Computed values

Within r2SCAN meta-GGA, KMgBi in P4/nmm, No. 129 is found to have a calculated smallest valence-to-conduction band gap at the same k-point of 0.963 eV. Measurements on it find a band gap of 0.02 eV (single crystal, 5.2 K, scanning tunnelling spectroscopy).
Within HSE06 hybrid DFT, Hf3Pd2Al3 in P-62m (on the lattice of Hf3Pd2In3) is found to have a calculated energy band gap of 0.00 eV.
Within MACE-MPA-0 (machine-learned potential), Co$_{3}$AlS$_{4}$ in I-42m, No. 121 is found to have a Hill shear modulus of 19.52 GPa, an E$_{Hill}$ of 53.41 GPa, a C$_{11}$ of 84.89 GPa, a C$_{12}$ of 59.77 GPa, a C$_{13}$ of 57.22 GPa and a C$_{33}$ of 91.09 GPa.
NaAl$_{2}$S$_{3}$I in Cm, No. 8 was studied in vdW-DF-C09 (remark: doubtful), where its orientationally averaged effective hole mass (harmonic average) equals 0.743 m0.
TiPdNi$_{4}$ in F-43m, No. 216 was studied in EAM (force field), where its aggregate compressional wave velocity V$_{P}$ equals 5.311 km s⁻¹, its S-wave velocity of the polycrystalline material equals 2.769 km s⁻¹ and its Debye temperature derived from elastic moduli equals 395.2 K.
Within r2SCAN+D3(BJ), C$_{3}$H$_{9}$ClSi in P2$_{1}$/m, No. 11 (at 1 GPa) is found to have an average volume per atom of 9.8 Å³ per atom. In experiments on C3H9ClSi (P21/m) at ambient pressure, the volume is 11.72 Å³/atom (157 K, diffraction).
Within r2SCAN+rVV10, ZnSnSSe in P6$_{3}$mc, No. 186 (biaxial ε$_{∥}$ = +0.5%, (0001) plane) is found to have an ε$_{zz}$ (z normal to the (0001) plane) of -0.330 %.
LiBaCa3B3N6 in R-3m was studied in PET-MAD-S 1.6 (machine-learned potential), where its average volume per atom equals 13.5 Å³ per atom.
InSb$_{3}$STe$_{5}$ in Cm, No. 8 was studied in r2SCAN meta-GGA (remark: doubtful: it includes the strain energy of another functional's geometry), where its heat of formation equals -0.21 eV per atom.
Within DFT (PBEsol), Fe4P5O13 in P-1 (remark: not the ground state; doubtful: the cells may be in different spin or electronic states, so their differences needn't come from the stated change) is found to have a heat of formation of -1.44 eV per atom.
LiBa$_{4}$Bi$_{3}$O$_{12}$ in Im-3m, No. 229 (-2% strain applied along the [111] axis) was studied in DFT (PBEsol), where its E$_{strain}$ equals 2.871 meV/atom and its longitudinal stress in uniaxial tension (+) or compression (−) equals -2.968 GPa.
Au2Al2C3 in R3m (at 3 GPa) was studied in r2SCAN+D4, where its calculated energy band gap equals 0.00 eV.
Tl$_{2}$Ag$_{2}$SeS in P4mm, No. 99 was studied in HSE06 hybrid DFT, where its calculated energy band gap equals 1.03 eV.
MgB$_{2}$GeO$_{6}$ in R-3, No. 148 (at 8 GPa) was studied in HSE06+BSE, where its binding energy of the lowest Q = 0 exciton equals 0.863 eV, its energy of the lowest optically active exciton equals 6.324 eV, its photon energy at which the absorption coefficient reaches 10 μm⁻¹ equals 6.203 eV, its 589 nm reflectivity equals 8.570 % and its refractive index at 589 nm equals 1.828.
AuSn in Cmmm was studied in DFT-LDA, where its DOS within ~0.2 eV of E$_{F}$ equals 0.438 states/eV per atom and its mean magnitude of the group velocity on the Fermi surface equals 11.74 10⁵ m/s.
Within MACE-MPA-0 (machine-learned potential), SrPbHgO$_{2}$Cl$_{2}$ in Cm, No. 8 (remark: without LO-TO splitting) is found to have a highest optical phonon frequency at Γ of 541 cm-1.